Simulation summary

cubic Fe7Co [#229]
functional: r²SCAN+rVV10
largest atomic moment: 2.81 μB
magnetisation: 2.57 T
size of the spin polarisation at Fermi level: 65 %
lead of parallel spins over the best other order: 180 meV per magnetic atom

Zr2Fe3Ge [P63/mmc]
functional: DFT (r2SCAN)
largest atomic moment: 2.34 μB
magnetisation: 0.59 T
size of the spin polarisation at Fermi level: 29 %
lead of parallel spins over the best other order: 9 meV per magnetic atom

monoclinic CsCoO2 [#14]
functional: r²SCAN+U+rVV10
largest atomic moment: 2.69 μB
magnetisation: 0.00 T
lead of parallel spins over the best other order: -207 meV per magnetic atom
experiment: CsCoO2 (Cmce): ordered moment 2.628 μB (for Co, 300 K, neutron powder diffraction)

triclinic Mg2MnAsO6 [#1]
functional: r²SCAN+U
largest atomic moment: 3.32 μB
magnetisation: 0.00 T
lead of parallel spins over the best other order: -6 meV per magnetic atom

Mn2Fe5Al [P4/mmm]
functional: DFT (r2SCAN)
largest atomic moment: 3.71 μB
magnetisation: 1.30 T
size of the spin polarisation at Fermi level: 61 %

Mn2VO5 [Pnma]
functional: hybrid DFT (HSE06)
remark: the magnetic order is undecided
largest atomic moment: 4.18 μB
magnetisation: 0.12 T
lead of parallel spins over the best other order: -28 meV per magnetic atom

monoclinic ZrNi3Ge2 [#12]
functional: r²SCAN+rVV10
remark: the magnetic order is undecided
largest atomic moment: 0.24 μB
magnetisation: 0.00 T
size of the spin polarisation at Fermi level: 0.00 %
lead of parallel spins over the best other order: -2 meV per magnetic atom

orthorhombic Cr2GeTeO8 [#65]
functional: r²SCAN+U
largest atomic moment: 2.37 μB
magnetisation: 0.00 T
lead of parallel spins over the best other order: -20 meV per magnetic atom